Computed values

Crystal, Space group, Case, Method, Remark, Result, lab value
Ca2Rh4InSb3, C222, "Cd substituting for Sb (5-fold site), 1 in 9", r²SCAN, -, unit-cell edge length a 6.251 Å; b 6.229 Å; lattice parameter c 10.87 Å; average distance from the dopant site to its 5 nearest neighbors 2.700 Å; volume change per atom 0.728 %, -
R-niobia, -, -, HSE06, -, unit-cell edge length a 12.82 Å; b 3.814 Å; lattice parameter c 3.980 Å; calculated density 4.535 g/cm^3; mean nearest-neighbor separation 1.841 Å; conventional unit cell angle β 90.62 degrees, Nb2O5 (phase not stated): density = 4.55 g/cm³
trigonal selenium, No. 152, "substitutional manganese atom, 11.1% Mn", rVV10, -, unit-cell edge length a 3.763 Å; lattice parameter c 5.803 Å; average distance from the dopant site to its 2 nearest neighbors 2.508 Å; volume change per atom -11.38 %, -
δ-Al3Ni2, P-3m1, "Ga substituting for Ni, 1 in 12", r²SCAN, -, unit-cell edge length a 4.036 Å; lattice parameter c 4.880 Å; average distance from the dopant site to its 11 nearest neighbors 2.622 Å; volume change per atom 1.891 %, -
InCuFe₂Se₄, No. 121, "zinc substitutional on indium, 1 in 4", r²SCAN, -, unit-cell edge length a 5.640 Å; lattice parameter c 11.58 Å; average distance from the dopant site to its 4 nearest neighbors 2.458 Å; volume change per atom -1.892 %, -
zero-dimensional perovskite tetracesium lead hexabromide, -, "bismuth substitutional on lead, 1 in 4", r²SCAN, -, unit-cell edge length a 13.79 Å; lattice parameter c 17.55 Å; average distance from the dopant site to its 6 nearest neighbors 3.078 Å; volume change per atom 0.074 %, -
Nb₂Mo₆CN₇, No. 156, -, GGA-PBEsol, -, unit-cell edge length a 2.864 Å; lattice parameter c 22.66 Å, -
ZrPd₃, No. 139, -, r²SCAN, -, unit-cell edge length a 4.001 Å; lattice parameter c 8.075 Å, -
In₃Te₄, No. 166, "tin substitutional on indium (site 1 of 2), 1 in 12", r²SCAN+D3(BJ), -, unit-cell edge length a 4.287 Å; average distance from the dopant site to its 6 nearest neighbors 3.063 Å; volume change per atom 0.562 %, -
Cd2Zn3S5, C2, -, r²SCAN, -, unit-cell edge length a 12.39 Å; b 5.592 Å; lattice parameter c 8.772 Å, -
TiSn₂PtSe₈, No. 156, -, r²SCAN+rVV10, -, unit-cell edge length a 3.737 Å; lattice parameter c 23.95 Å, -
γ-Sr₂GeSe₄, -, -, HSE06, -, unit-cell edge length a 10.39 Å; b 10.70 Å; lattice parameter c 7.452 Å, "a = 10.284, b = 10.543, c = 7.411 Å (X-ray diffraction, on the paper's own axes)"
Cr₄AuGeC₂, No. 187, "molybdenum substitutional on chromium (site 2 of 2), 1 in 16", r²SCAN, "doubtful: the cells may be in different spin or electronic states, so their differences needn't come from the stated change", unit-cell edge length a 2.998 Å; lattice parameter c 12.55 Å; average distance from the dopant site to its 3 nearest neighbors 2.065 Å; volume change per atom 7.738 %, -
ringwoodite (magnesium orthosilicate), -, "cadmium substitutional on magnesium, 1 in 16", HSE06, -, unit-cell edge length a 8.105 Å; average distance from the dopant site to its 6 nearest neighbors 2.212 Å; volume change per atom 1.688 %, -
Zn₄Ge₄SiAs₇, No. 5, far pair, r²SCAN, -, unit-cell edge length a 11.26 Å; b 11.35 Å; lattice parameter c 12.49 Å; shortest Si–Si distance 6.856 Å, -
Sn₃Si₅Ge₈, No. 6, "boron substitutional on silicon (site 3 of 5), 1 in 10", r²SCAN, -, unit-cell edge length a 6.986 Å; b 4.012 Å; lattice parameter c 13.52 Å; average distance from the dopant site to its 4 nearest neighbors 2.202 Å; volume change per atom -2.562 %, -
2H-YCuO₂, No. 194, -, r²SCAN, -, unit-cell edge length a 3.532 Å; lattice parameter c 11.37 Å, "a = 3.522, c = 11.42 Å (powder)"
SbTeSe, C2/m, "Ge substituting for Sb, 1 in 12", r²SCAN, -, unit-cell edge length a 14.30 Å; b 4.170 Å; lattice parameter c 6.927 Å; average distance from the dopant site to its 6 nearest neighbors 2.900 Å; volume change per atom -1.744 %, -
Hf₃TiSe₈, No. 164, "arsenic substitutional on selenium (site 3 of 4), 1 in 24", r²SCAN+D3(BJ), -, unit-cell edge length a 3.712 Å; lattice parameter c 24.30 Å; average distance from the dopant site to its 3 nearest neighbors 2.547 Å; volume change per atom -1.076 %, -
Ba₂PdAg₃Sb₄, No. 115, "cadmium substitutional on silver (4-fold site), 1 in 12", r²SCAN, -, unit-cell edge length a 4.853 Å; lattice parameter c 11.36 Å; average distance from the dopant site to its 4 nearest neighbors 2.839 Å; volume change per atom 0.436 %, -
ytterbium oxychloride, No. 12, -, rev-vdW-DF2, -, unit-cell edge length a 6.403 Å; b 3.697 Å; lattice parameter c 9.455 Å; calculated density 6.839 g/cm^3; mean nearest-neighbor separation 2.385 Å; mean nearest-neighbour (NN) distance of ytterbium for a coordination number of 4 2.214 Å, -
NbW₃CN₃, No. 8, -, r²SCAN, -, unit-cell edge length a 5.700 Å; b 5.800 Å; lattice parameter c 5.775 Å, -
RuPtNiAl₃, No. 99, -, r²SCAN, -, unit-cell edge length a 3.031 Å; lattice parameter c 8.573 Å, -
NiAs-type IrSn, P63/mmc, "Ca substituting for Sn, 2.78% Ca", r²SCAN, -, unit-cell edge length a 3.991 Å; lattice parameter c 5.652 Å; average distance from the dopant site to its 6 nearest neighbors 2.875 Å; volume change per atom 0.423 %, -
GaAl₄N₂P₃, No. 8, -, GGA-PBEsol, -, unit-cell edge length a 6.164 Å; b 3.572 Å; lattice parameter c 14.94 Å; calculated density 3.044 g/cm^3; mean nearest-neighbor separation 2.091 Å; mean nearest-neighbour (NN) distance of gallium for a coordination number of 3 2.133 Å, -
Ti₂PtNiSi₂, No. 160, -, r²SCAN, -, unit-cell edge length a 4.037 Å; lattice parameter c 19.82 Å, -
2H-gallium(III) arsenide, -, "boron substitutional on gallium, 1 in 18", r²SCAN, -, unit-cell edge length a 3.960 Å; lattice parameter c 6.527 Å; average distance from the dopant site to its 4 nearest neighbors 2.167 Å; volume change per atom -2.555 %, -
cassiterite (stannic oxide), -, "phosphorus substitutional on oxygen, 12.5% P", r²SCAN, -, unit-cell edge length a 5.033 Å; lattice parameter c 3.264 Å; average distance from the dopant site to its 3 nearest neighbors 2.414 Å; volume change per atom 13.62 %, -
NiAs-type titanium(II) sulfide, -, "zirconium substitutional on titanium, 1 in 18", r²SCAN, -, unit-cell edge length a 3.278 Å; lattice parameter c 6.455 Å; average distance from the dopant site to its 6 nearest neighbors 2.547 Å; volume change per atom 1.277 %, -
Sc₆SeS₅, No. 12, -, r²SCAN, -, unit-cell edge length a 6.431 Å; b 11.14 Å; lattice parameter c 6.442 Å; calculated density 3.884 g/cm^3; mean nearest-neighbor separation 2.573 Å; conventional unit cell angle β 109.5 degrees, -
delafossite ScCuO₂, No. 166, "gadolinium substitutional on scandium, 1 in 7", GGA-PBEsol, -, unit-cell edge length a 3.261 Å; lattice parameter c 16.98 Å; average distance from the dopant site to its 6 nearest neighbors 2.272 Å; volume change per atom 3.336 %, -
zinc aluminum telluride, No. 82, "mercury substitutional on zinc, 1 in 5", HSE06, -, unit-cell edge length a 6.068 Å; lattice parameter c 11.88 Å; average distance from the dopant site to its 4 nearest neighbors 2.828 Å; volume change per atom 1.136 %, -